DFT results

Ti4K2O9 [C2/m], uniaxial strain ε = +1.2% along [010] by DFT-PBEsol => theoretical lowest direct band-gap energy E_dir 3.200 eV; vs measured: unstrained Ti4K2O9 (C2/m): band gap 3.54 eV (optical absorption edge)
LiO2Br [P42/ncm], +1.2% biaxial strain in the (001) plane by MACE-MPA-0+D3(BJ) (machine-learned potential) => mean atomic volume 13.9 A^3/atom